Simulation summary

Q: What does r²SCAN give for As4LaSc3 (space group Cmmm)?
A: The volume is 22.9 Å³/atom.

Task: estimate the PET-OMat-S (machine-learned potential) result for FeRuV2 (space group Pmma) (2 + 2 superlattice).
Answer: volume 12.8 Å³/atom

Task: estimate the PBEsol result for SbSnTi4 (space group P-3m1) (2 + 2 superlattice).
Answer: volume 17.6 Å³/atom

Task: estimate the PBEsol result for CGa2NZr6 (space group C2/m) (1 + 1 superlattice).
Answer: volume 17.0 Å³/atom

Q: What does PET-MAD-S 1.6 (machine-learned potential) give for CaMgN3Nb (space group C2)?
A: The volume is 14.0 Å³/atom.

Task: estimate the r2SCAN+D3(BJ)-ATM result for Ge2Mo2NbZr (space group Pmn21).
Answer: volume 16.6 Å³/atom

Q: What does PBEsol give for CuNi3RhTa (space group R3m)?
A: The volume is 12.0 Å³/atom.

Task: estimate the PBEsol result for Co3NiSr4 (space group Pmm2).
Answer: volume 24.6 Å³/atom

Q: What does N12 give for CoMo2Rh (space group I4/mmm)?
A: The volume is 13.5 Å³/atom.

Q: What does SevenNet-0 (machine-learned potential) give for Zr4TeSe (space group C2/m)?
A: The volume is 23.3 Å³/atom.

Q: What does SevenNet-l3i5 (machine-learned potential) give for GdInO3 (gadolinium indate) (space group P3m1) (1 + 1 superlattice)?
A: The volume is 13.8 Å³/atom.
As measured, GdInO3 (P63cm) has a volume of 14.27 Å³/atom (273 K, diffraction).

Q: What does r²SCAN give for Co3Ge2PtSi2Zr2 (space group Pm) (2 + 2 superlattice)?
A: The volume is 14.4 Å³/atom.